Computed values

Crystal; Symmetry; Functional; Volume [Å³/atom]; lab value
cubic Laves phase LuAl2; Fd-3m; BEEF-vdW; 19; -
chalcopyrite CdGeP2; -; vdW-DF3-opt2; 23; volume = 22.15 Å³/atom (diffraction)
B20 OsSi; -; LAK; 14; volume = 13.22 Å³/atom (diffraction)
NaSb; P2_1/c; OFR2; 29; volume = 29.80 Å³/atom (diffraction)
WCl4; C2/m; PBE+U; 32; -
rocksalt EuTe; Fm-3m; vdW-DF2; 38; volume = 35.68 Å³/atom (diffraction)
cubic perovskite RbCoF3; -; revTPSS; 14; -
Ba4Ge3S9Cl2; P6_3; r²SCAN-L; 28; volume = 27.96 Å³/atom (293 K, diffraction)